Simulation summary

| Formula | Symmetry | Case | Theory | Remark | Result | experiment |
|---|---|---|---|---|---|---|
| trigonal Na$_{2}$PtC$_{6}$N$_{6}$ | P$\bar{3}$1m | - | DFT-LDA | - | calculated minimum direct energy gap 5.689 eV | - |
| tetragonal LiAgMoO$_{4}$ | I$\bar{4}$ | - | DD-RSH-CAM | - | calculated minimum direct energy gap 6.222 eV | - |
| monoclinic Nb$_{2}$MnTe$_{4}$ | C2/m | 120° magnetic spiral | WC | - | maximum atom-resolved spin moment 3.686 μ_B; energy difference ΔE with respect to the FM-initialised solution -13.66 meV per Mn atom | - |
| orthorhombic Cu$_{2}$ZnSnS$_{4}$ | Pmn2$_{1}$ | -2.4% (010) biaxial strain | SevenNet-l3i5 (machine-learned potential) | - | mean atomic volume 19.9 Å3/atom | unstrained Cu2ZnSnS4 (I-4): volume 20.02 Å³/atom (293 K, diffraction) |
| orthorhombic CuZnGa$_{2}$ | Cmcm | - | DFT (PBEsol) | - | average DOS within approximately ±0.2 eV of the Fermi level 0.259 states/eV per atom | - |
| orthorhombic K$_{2}$CdSn | Cmcm | - | DFT (PBEsol) | - | K$_{0}$ 15 GPa | - |
| Hf2CAs | P63/mmc | - | optPBE-vdW | - | average DOS within approximately ±0.2 eV of the Fermi level 0.517 states/eV per atom | - |
| monoclinic ZrNi$_{3}$Ge$_{2}$Si$_{2}$ | Pm | - | mBEEF | - | average DOS within approximately ±0.2 eV of the Fermi level 0.369 states/eV per atom | - |
| orthorhombic NbPtSi | Imma | - | MACE-MPA-0 (machine-learned potential) | without LO-TO splitting | highest optical phonon frequency at Γ 354 cm^-1 | - |
| In2Ga2AsSb3 | R-3m | on the lattice of In2Ga2PSb3 | DFT (r2SCAN) | - | K$_{0}$ 69 GPa | - |
| orthorhombic C$_{2}$Cl$_{4}$N$_{3}$P | Cmcm | +0.5% (001) biaxial strain | HSE06+D3 | - | calculated electronic band gap 4.97 eV | - |
| orthorhombic SrHfO$_{3}$ | Cmcm | +2% axial strain in the [100] direction | HSE06+BSE | - | refractive index n at 589 nm with electron-hole interaction 1.799 | - |
| trigonal Pr$_{2}$O$_{2}$Te | P$\bar{3}$m1 | - | HSEsol | - | maximum atom-resolved spin moment 1.888 μ_B | - |
| hexagonal Cr$_{2}$In$_{2}$C | P6$_{3}$/mmc | at the lattice parameters of Mo$_{2}$In$_{2}$C | DFT (r2SCAN) | - | average DOS within approximately ±0.2 eV of the Fermi level 0.534 states/eV per atom; spin polarization near the Fermi level 46.72 %; maximum atom-resolved spin moment 1.696 μ_B | - |
| Ni2In-type CaH2 | P63/mmc | started as Cmcm | DFT-LDA | - | onset energy of strong light absorption (abs. coeff. 10/μm) 2.216 eV; reflectance R at λ = 589 nm 25.15 %; index of refraction n for 589 nm light 2.966; imaginary refractive index (589 nm) 0.348; index of refraction n for 193 nm light 1.078; imaginary refractive index (193 nm) 1.478 | - |
| MnV | Pm-3m | - | PET-OMat-S (machine-learned potential) | - | mean atomic volume 11.9 Å3/atom | volume 12.19 Å³/atom (diffraction) |
| orthorhombic ordered HfCo$_{2}$Mg$_{0.5}$Zn$_{0.5}$ | Amm2 | - | PET-OMat-S (machine-learned potential) | - | K$_{0}$ 144 GPa | - |
| orthorhombic Fe$_{4}$PtPdNi$_{2}$ | Cmmm | external pressure of 10 GPa | hybrid DFT (HSE06) | - | mean atomic volume 12.3 Å3/atom | - |
| Mg12Ag2AlGa | Cmmm | +1% biaxial strain in the (001) plane | PET-OMat-S (machine-learned potential) | - | mean atomic volume 21.2 Å3/atom | - |
| L12 PtNi3 | Pm-3m | - | DFT (r2SCAN) | - | maximum atom-resolved spin moment 0.852 μ_B | - |
| FeCoPd4Cu10 | C2/m | - | PET-OMat-S (machine-learned potential) | - | mean atomic volume 12.9 Å3/atom | - |
| cubic IrZn$_{7}$ | Fm$\bar{3}$m | - | hybrid DFT (HSE06) | - | calculated electronic band gap 0.00 eV | - |
| trigonal CsGeO$_{6}$Cl | P312 | -0.8% axial strain in the [11$\bar{2}$0] direction | DFT (r2SCAN) | - | mean atomic volume 14.7 Å3/atom | - |
| monoclinic ordered Si$_{0.5}$Ge$_{2.5}$N$_{4}$ | Pm | - | DFT (PBEsol) | doubtful: two programs disagree under PBEsol | direction-averaged hole mass m$_{h}$ (harmonic mean) 7.184 m_0 | - |